When Ba2Zn2Ga2Cr7Sn2O22 in P-3m1 (at 300 K) is calculated with r2SCAN+U, the 50% thermal conductivity accumulation frequency at 100 nm grain size is 94 cm-1 and the 90% thermal conductivity accumulation frequency at 100 nm grain size is 312 cm-1. We ran HSE06 + SOC on holes in Y2SiO5 in P21/c and found that its largest ratio of power factor to scattering time at room temperature is 11 ×10¹⁰ W/(m K² s), its largest ratio of power factor to scattering time at 600 K is 12 ×10¹⁰ W/(m K² s) and its largest ratio of power factor to scattering time at 900 K is 11 ×10¹⁰ W/(m K² s). When rhombohedral Ca4NiO6 in #167 is calculated with r2SCAN+U and r2SCAN, the position of the strongest Raman peak is 579 cm-1, the % of total integrated Raman intensity in the dominant peak is 38, the scattering efficiency of the strongest Raman line is 2100 ×10⁻⁹ per cm per sr, the combined scattering efficiency of all Raman-active modes is 5500 ×10⁻⁹ per cm per sr and the Tr(ε∞)/3 is 4.96. We ran HSE06 + SOC on electron transport in monoclinic PbCdOCl2 in #14 and found that its max. power factor/τ (Seebeck magnitude ≥ 100 μV/K, T = 300 K) is 6.4 ×10¹⁰ W/(m K² s). We ran r2SCAN+rVV10 on rhombohedral MgMnIn4Se8 in #160 and found that its mean on-site interatomic force constant (IFC) for Mg is 88 N/m, its mean on-site interatomic force constant (IFC) for Mn is 72 N/m, its mean on-site interatomic force constant (IFC) for In is 108 N/m and its mean on-site interatomic force constant (IFC) for Se is 105 N/m. We ran r2SCAN+U and HSE06 on rhombohedral BiCr3(BO3)4 in #155 and found that its square of the largest thickness-shear coupling factor k is 1.1 %, its maximum effective transverse piezoelectric coefficient e31,f is 0.48 C/m² and its highest piezoelectric harvester figure of merit is 2.3 GPa. When orthorhombic CaScGaS4 in #74 (evaluated at temperature T = 300 K) is calculated with r²SCAN, the percentage ratio of third-order to harmonic forces under classical thermal sampling is 20, the percentage contribution of four-phonon processes to the scattering of heat-carrying phonons is 5 and the coherence contribution to lattice thermal conductivity in percent is 4. We ran r²SCAN on cubic ZrO2 (remark: without LO-TO splitting) and found that its highest optical phonon frequency at Γ is 574 cm-1. As measured, ZrO2 (monoclinic, P21/c) has a highest zone-centre phonon of 753 cm⁻¹ (powder, Raman spectroscopy). We ran r²SCAN on monoclinic Sc8As4S3 in #12 and found that its maximum phonon energy is 37 meV. We ran HSE06 + SOC on electron transport in orthorhombic ZnGaON in #29 and found that its thermopower at 600 K for a doping level of 1e+18 cm⁻³ is -391 μV/K, its thermopower at 600 K for a doping level of 1e+19 cm⁻³ is -202 μV/K and its thermopower at 600 K for a doping level of 1e+20 cm⁻³ is -65 μV/K. We ran r²SCAN on monoclinic NdRuSi2 in #11 and found that its λe-ph is 0.48, its percentage of the electron-phonon coupling constant λ from the three lowest branches is 25 %, its superconducting transition temperature neglecting 4f magnetic moments is 1.1 K, its anisotropic-gap critical temperature with the 4f electrons treated as non-magnetic is 1.4 K, its McMillan estimate of Tc with the 4f electrons treated as non-magnetic is 1.3 K and its Allen-Dynes superconducting critical temperature in the absence of 4f moments is 1.4 K. When double perovskite Ba2ZnMoO6 (evaluated at temperature T = 600 K) is calculated with r²SCAN, the frequency below which phonons contribute 50% of κL is 78 cm-1 and the frequency below which phonons contribute 90% of κL is 358 cm-1. We ran r2SCAN + SOC on electron transport in tetragonal ZnSnSb2 in #122 (remark: The undoped crystal's own electrons and holes change the coefficient by 10 μV/K or more up to 10¹⁹ per cm³ at 600 K and up to 10¹⁹ at 900 K, and the second set's often at heavier doping and lower temperature too. Those values hang on the gap, and on giving electrons and holes the same relaxation time. r2SCAN usually makes a gap too narrow) and found that its thermopower at 600 K for a doping level of 1e+18 cm⁻³ is -155 μV/K, its thermopower at 600 K for a doping level of 1e+19 cm⁻³ is -244 μV/K and its thermopower at 600 K for a doping level of 1e+20 cm⁻³ is -151 μV/K. We ran r²SCAN on CrB-type ScSi and found that its plasma frequency ωp is 4.0 eV, its root-mean-square Fermi velocity is 0.48 ×10⁶ m/s, its ħω_ln is 28 meV, its Allen–Dynes root-mean-square phonon frequency ω2 is 32 meV, its product λ⟨ω²⟩ of electron-phonon coupling strength and mean-square phonon energy is 240 meV² and its phonon energy ħω where cumulative λ(ω) reaches λ/2 is 27 meV. When TlBF4 in Pnma is calculated with r²SCAN, the rms displacement of Tl along the a axis at 298 K is 0.170 Å, the u_rms(Tl) along b at 298 K is 0.205 Å, the r.m.s. amplitude of thermal vibration of Tl along the c-axis at T = 298 K is 0.185 Å, the rms displacement of B along the a axis at 298 K is 0.179 Å, the u_rms(B) along b at 298 K is 0.186 Å and the r.m.s. amplitude of thermal vibration of B along the c-axis at T = 298 K is 0.176 Å. We ran HSE06 + SOC on hole carriers in orthorhombic Rb2PO3F in #62 (remark: The holes are so heavy that they may hop rather than move in bands, which the calculation assumes) and found that its thermopower at 900 K for a doping level of 1e+18 cm⁻³ is 794 μV/K, its thermopower at 900 K for a doping level of 1e+19 cm⁻³ is 595 μV/K, its thermopower at 900 K for a doping level of 1e+20 cm⁻³ is 396 μV/K and its thermopower at 900 K for a doping level of 1e+21 cm⁻³ is 195 μV/K. We ran r²SCAN on Na3Ca3AlP4 in P63mc (at 300 K) and found that its median free path of the heat carriers is 31 nm, its median vg of heat-carrying phonons is 3.2 km/s and its median phonon scattering time for heat-carrying modes is 10 ps. We ran r²SCAN on monoclinic CsAg3S2 in #12 and found that its energy above the hull (EAH) is 21 meV per atom, its cohesive energy per atom is 3.04 eV/atom and its calculated density is 5.89 g/cm^3. We ran r2SCAN + SOC on electron transport in orthorhombic CsOH in #62 and found that its largest ratio of power factor to scattering time at room temperature is 9.6 ×10¹⁰ W/(m K² s), its largest ratio of power factor to scattering time at 600 K is 24 ×10¹⁰ W/(m K² s) and its largest ratio of power factor to scattering time at 900 K is 39 ×10¹⁰ W/(m K² s). We ran r²SCAN on gamma-Li3PS4 and found that its mean on-site interatomic force constant (IFC) for Li is 45 N/m, its mean on-site interatomic force constant (IFC) for P is 379 N/m and its mean on-site interatomic force constant (IFC) for S is 148 N/m. When hole carriers in hexagonal Nd2Zn6Ge3 in #189 is calculated with r2SCAN + SOC (remark: The undoped crystal's own electrons and holes change the coefficient by 10 μV/K or more up to 10²⁰ per cm³ at 300 K, up to 10²¹ at 600 K and up to 10²¹ at 900 K, and the second set's often at heavier doping and lower temperature too. Those values, of which some even have their sign reversed, hang on the overlap, and on giving electrons and holes the same relaxation time. r2SCAN can close a real gap), the largest ratio of power factor to scattering time at room temperature is 4.4 ×10¹⁰ W/(m K² s), the largest ratio of power factor to scattering time at 600 K is 9.7 ×10¹⁰ W/(m K² s) and the largest ratio of power factor to scattering time at 900 K is 12 ×10¹⁰ W/(m K² s). We ran r2SCAN+rVV10 on monoclinic GaAl2Te3 in #12 (evaluated at temperature T = 300 K) and found that its phononic part of the thermal conductivity is 5.7 W m⁻¹ K⁻¹, its κL (isotopically pure) is 5.9 W m⁻¹ K⁻¹, its lattice thermal conductivity including grain-boundary scattering (100 nm grains) is 3.2 W m⁻¹ K⁻¹, its phononic thermal diffusivity is 4.6 mm²/s, its constant-volume volumetric heat capacity ρc_v is 1.24 MJ/(m³ K) and its heat-capacity-weighted anharmonic phonon linewidth as a percentage of frequency is 0.79. We ran r²SCAN on rhombohedral MgZnTi2O6 in #146 (remark: signs depend on the cell's orientation) and found that its r33^ion is -0.96 pm/V, its r11^ion is -1.01 pm/V, its r41^ion is -0.53 pm/V, its r13^ion is 0.36 pm/V, its r22^ion is -0.04 pm/V and its r51^ion is 0.08 pm/V. When tetragonal ZnPt(CN)4 in #132 is calculated with HSE, the high-frequency dielectric constant ε∞ is 2.56, the RI is 1.60, the refractive index anisotropy (Δn) is 0.124, the normal-incidence reflectivity from ε∞ is 0.053 and the electronic polarizability αe is 15.7 Å³ per formula unit. When tetragonal Cu2MnGaTe4 in #121 is calculated with r2SCAN+rVV10, the r.m.s. amplitude of thermal vibration of Cu along the c-axis at T = 298 K is 0.137 Å, the r.m.s. amplitude of thermal vibration of Cu transverse to the c-axis at T = 298 K is 0.132 Å, the r.m.s. amplitude of thermal vibration of Mn along the c-axis at T = 298 K is 0.130 Å, the r.m.s. amplitude of thermal vibration of Mn transverse to the c-axis at T = 298 K is 0.127 Å, the r.m.s. amplitude of thermal vibration of Ga along the c-axis at T = 298 K is 0.119 Å and the r.m.s. amplitude of thermal vibration of Ga transverse to the c-axis at T = 298 K is 0.124 Å. When tetragonal Ba9Ge4O in #87 is calculated with HSE06 + SOC, the undoped electrical conductivity over relaxation time at room temperature is 0.00096 ×10¹⁸ per Ω m s, the undoped electrical conductivity over relaxation time at 600 K is 0.14 ×10¹⁸ per Ω m s and the undoped electrical conductivity over relaxation time at 900 K is 0.87 ×10¹⁸ per Ω m s. We ran r²SCAN on wurtzite-stannite Cu2MgSiS4 and found that its per-axis rms displacement of Cu atoms from equilibrium at 298 K is 0.121 Å, its per-axis rms displacement of Mg atoms from equilibrium at 298 K is 0.112 Å, its per-axis rms displacement of Si atoms from equilibrium at 298 K is 0.085 Å and its per-axis rms displacement of S atoms from equilibrium at 298 K is 0.094 Å. When orthorhombic SrScAsH2 in #63 (evaluated at temperature T = 600 K) is calculated with r²SCAN, the frequency below which phonons contribute 50% of κL is 82 cm-1 and the frequency below which phonons contribute 90% of κL is 184 cm-1. When Bi3Al5S12 in Ia-3d is calculated with r²SCAN, the volume per atom is 21.3 Å3/atom. When rhombohedral Sr14Sn3As12 in #146 is calculated with r2SCAN and r2SCAN+rVV10, the low-frequency dielectric constant is 19.9. We ran r²SCAN on the oxygen 1s core state in orthorhombic BaCu3O4 in #65 (reference: IrO2, in space group 136) and found that its BE relative to the VBM is 529.19 eV, its XPS chemical shift is -0.81 eV, its initial-state contribution to the core-level shift is -1.61 eV and its final-state screening contribution to the chemical shift is 0.79 eV. We ran r2SCAN+U on rhombohedral BiFe(BO3)2 in #148 and found that its specific heat at constant volume at 298 K is 0.427 J/g·K.